Computed values

According to HSE, Cd2HgSe2Te in P3m1 has a calculated band gap of 0.4 eV. At the evGW0@PBEsol level, HfSn₄S₁₀ in C2/m, #12 shows a calculated band gap of 1.8 eV. According to HSE, WC-type TaC in P6̄m2, #187 (+3.38% shear strain between [11-20] and [1-100]) has a lowest optical phonon at the zone centre (negative if imaginary) of 504.4 cm⁻¹. According to LDA, SrZn3 in R-3m has a density of states within about 0.2 eV of the Fermi level of 0.499 states/eV per atom and a mean Fermi velocity of 6.591 10⁵ m/s. At the r2SCAN+D3(BJ) level, Ba2ZnCu in P4/mmm shows a density of states within about 0.2 eV of the Fermi level of 1.071 states/eV per atom. At the DD-PBE0 level, PbSiO4 in P2221 shows a calculated smallest direct gap of 4.452 eV. At the GGA-PBEsol level, Sr5MgO6 in C2/m shows a lowest optical phonon at the zone centre (negative if imaginary) of -71.07 cm⁻¹, a mean electronic relative permittivity of 3.883 and a long-wavelength refractive index (mean over directions) of 1.970. At the r²SCAN level, MgSc₂SnO₆ in R3, #146 (at 12 GPa) shows a change in volume of -6.025 %. According to vdW-DF-cx, Li2AlIrO4 in P2/m (+2% biaxial strain in the (100) plane) has a volume of 9 Å³/atom. At the HSE level, CdCN₂ in R3̄m, #166 shows a calculated band gap of 3.4 eV. According to GGA-PBEsol, Mg3HgS4 in P-43m (+3% biaxial strain in the (110) plane) has a calculated smallest direct gap of 1.606 eV. According to HSE, MgGeN2 in R3m (-0.5% uniaxial strain along [0001]) has a calculated band gap of 1.5 eV. Measurements on MgGeN2 (Pna21) find a band gap of 4.28 eV (film, optical transmittance). At the optB88-vdW level, Ti₂VRh₉ in P3̄m1, #164 (remark: doubtful: it includes the strain energy of another functional's geometry) shows an energy of mixing from TiRh3 and VRh3 in the Pm-3m structure of -6.193 meV/atom. According to r2SCAN+SOC, Pt2Zn4AlSi in P-6m2 has a density of states within about 0.2 eV of the Fermi level of 0.142 states/eV per atom. According to r²SCAN, PtNi₂Al₃ in P4/mmm, #123 has a volume of 13 Å³/atom. At the PET-MAD-S 1.6 (machine-learned potential) level, stannite-type Cu₂CdSnTe₄ (+2.25% uniaxial strain along [100]) shows a volume of 30 Å³/atom. According to optB88-vdW, NbPt₂ in Immm, #71 (+1.6% biaxial strain in the (001) plane) has a density of states within about 0.2 eV of the Fermi level of 0.618 states/eV per atom, a mean Fermi velocity of 5.686 10⁵ m/s, an energy relative to the unstrained cell of 11.55 meV/atom and a mean in-plane stress, positive in tension of 6.892 GPa. According to GGA-PBEsol, Ga2SeTeS in Cc has an electron effective mass of 0.14 m_e. According to optB86b-vdW, TaNbV₃ in Cm, #8 (at 3 GPa) has a density of states within about 0.2 eV of the Fermi level of 1.522 states/eV per atom. According to MS0, In2AlNSb2 in P3m1 has a density of states within about 0.2 eV of the Fermi level of 0.162 states/eV per atom. According to HSE, VZn₃ in Fm3̄m, #225 (remark: doubtful: differences from other cells or methods may come from unequal k-meshes, smearings or other settings) has a largest spin moment on one atom of 2.464 μB. According to r²SCAN, Pb₂HfO₄ in P4₂/mbc, #135 has a formation energy of -2.3 eV/atom. According to rVV10, AlPSnS in P3m1, #156 has an electron effective mass of 0.17 m_e. According to LDA, In2GaPSb2 in I-4m2 has a volume of 29 Å³/atom.